Simulation summary

According to hybrid DFT (HSE06), a 2D slab of Ga3Te2S has an ionization potential (IP) of 5.7 eV. At the HSE06@PBE level, the (010) surface of GaAlAs2 [Cm] (4.0 Å film) shows a conduction band minimum below the vacuum level of 3.4 eV. According to rVV10, a Sb-for-S substitution (next to 3 Nb) in NbMoS4 [P-6m2] (Sb doping level: 2.78%) has a lattice parameter along the a axis of 3.280 angstrom, a c of 12.58 angstrom, a ⟨d⟩ from the doped site to its 3 NNs of 3.015 angstrom and a relative variation of the volume per atom of 1.259 %. At the DFT (PBE) level, LiNiOS(11-20) surface [P3m1] (7.5 Å thin film) shows a density of states N(E) averaged over approximately E_F ± 0.2 eV of 0.564 states/eV per atom. At the DFT (PBEsol) level, Mn substituting for Cr in CuCrO2 [C2/m] (1 in 8) shows a net spin magnetisation per cell of 1 μB and a largest atomic spin magnetic moment of 3.557 μB. At the r2SCAN+D3(BJ) level, Al2CS [R3m] (remark: doubtful: it includes the strain energy of another functional's geometry) shows an E_f of -0.6 eV/atom. At the DFT (PBE) level, a neutral C vacancy (next to 4 Ta) in TaSiC2 [P3m1] (32-atom cell, from the pure elements) shows an E_f of 0.5 eV. At the revPBE level, the (11-20) surface of CdHgSe2 [P3m1] (6.5 Å film) (remark: doubtful: it includes the strain energy of another functional's geometry) shows a surface energy σ of 0.1 J m⁻². At the DFT (PBEsol) level, Ta2S5 [Pmmn] shows a Hill shear modulus of 9.52 GPa and a VRH Young's modulus of 25.57 GPa. According to DFT (PBEsol), orthorhombic NiGe(100) surface [Pnma] (5.3 Å thin film) has a vacuum work function of 4.5 eV. According to RPBE, the (110) surface of YInN2 [P4/mmm] (9.5 Å film) (remark: doubtful) has a density of states N(E) averaged over approximately E_F ± 0.2 eV of 0.050 states/eV per atom. At the DFT (PBEsol) level, CoRu(11-20) surface [R-3m] (6.4 Å thin film) shows a surface energy σ of 3.0 J m⁻². At the DFT (r2SCAN) level, SrScSi4(100) surface [I-4m2] (6.3 Å thin film) shows a vacuum work function of 3.5 eV. According to revTPSS, a sheet of 3R-MoSe2 [R3m] (1 layer) has a conduction band minimum below the vacuum level of 3.8 eV. Experiment gives SrF2 (Fm-3m) an ionisation energy of 10.96 eV (printed as work function, counted from valence band top). According to HSE06@PBE, the (110) surface of cubic SrF2 [Fm-3m] (4.1 Å film) has an ionization potential (IP) of 8.8 eV. According to PET-MAD-S 1.6 (machine-learned potential), Mg4S2SeTe [P3m1] has a volume of 26 A^3/atom. At the DFT (LDA) level, Pd substituting for Pt in RuPt [P4/mmm] (under -1.6% of biaxial strain in the (001) plane, 12.5% Pd) shows a density of states N(E) averaged over approximately E_F ± 0.4 eV of 1.285 states/eV per atom. According to PBE+D3(BJ), FeCoO4 [P2/m] has a density of states N(E) averaged over approximately E_F ± 0.2 eV of 0.611 states/eV per atom, a spin polarization near E_F of -86.32 % and a largest atomic spin magnetic moment of 2.048 μB. According to DFT (LDA), CuSnO2 [P4mm] has a density of states N(E) averaged over approximately E_F ± 0.2 eV of 0.391 states/eV per atom and a ⟨v_F⟩ of 3.623 10⁵ m/s. At the DFT (PBEsol) level, Cu substituting for Ni (site 4 of 5) in Fe8CoNi7 [P2/m] (14.3% Cu) shows a density of states N(E) averaged over approximately E_F ± 0.4 eV of 0.860 states/eV per atom, a spin polarization near E_F of -27.60 %, a net spin magnetisation per cell of 25.24 μB and a largest atomic spin magnetic moment of 2.539 μB. At the DFT (PBEsol) level, La2NiZnO6 [R-3] shows a lattice parameter along the a axis of 5.497 angstrom and a c of 13.02 angstrom. At the r2SCAN+rVV10 level, neutral antisite Ga on the Al sublattice (next to 1 As and 3 P) in Al2Ga4P3As3 [P1] (36-atom supercell, referenced to the pure elements) (remark: doubtful: it includes the strain energy of another functional's geometry) shows an E_f of 0.4 eV. At the BLYP level, a Mn-for-Li substitution in LiPdAl2 [Fm-3m] (1 out of 8) (remark: doubtful) shows a ΔE_sub of 0.8 eV. According to DFT (PBEsol), Al3GaP4 [P-43m] has a volume of 20 A^3/atom. At the r2SCAN+rVV10 level, a sheet of PbSb2Te4 [R-3m] (2 layers) shows a conduction band minimum below the vacuum level of 4.3 eV. At the DFT (PBE) level, LaY(11-20) surface [R3m] (3.7 Å thin film) shows a mean nearest-neighbour distance of 3.436 angstrom, a vertical distance between the film's topmost and bottommost nuclei of 2.226 angstrom and a minimum atomic pair distance r_min of 3.351 angstrom. At the PET-OMAD-S+D3(BJ) (machine-learned potential) level, Na3Cl2I [P-3m1] shows an E_f of -1.8 eV/atom. At the DFT (r2SCAN) level, Pb4Si4C5Ge3 [Pm] shows an E_f of 0.7 eV/atom. According to revPBE+D3(BJ), β-Si3N4(0001) surface (5.8 Å thin film) has an ionization potential (IP) of 6.1 eV. At the DFT (LDA) level, Al5InP3As3 [Cm] (remark: doubtful: it includes the strain energy of another functional's geometry) shows an E_f of -0.5 eV/atom. In experiments on bulk MgGeO3 (Pbca), the optical gap is 5.68 eV (polycrystal, 295 K, diffuse reflectance). At the HSE06@PBE level, the (001) surface of clinopyroxene MgGeO3 [C2/c] (10.3 Å film) shows a calculated minimum vertical band gap of 3.909 eV. At the DFT (PBEsol) level, a Mg-for-Ag substitution (next to 9 Ag, 1 Bi, 3 Sb and 1 Sr) in SrAg4SbBi [R3m] (1 out of 16) shows a density of states N(E) averaged over approximately E_F ± 0.4 eV of 0.199 states/eV per atom.